moskvinite KNa2YSi6O15: theory against experiment

Volume: calculated: r2SCAN meta-GGA 13.61 Å³/atom | measured: 13.60 Å³/atom (diffraction)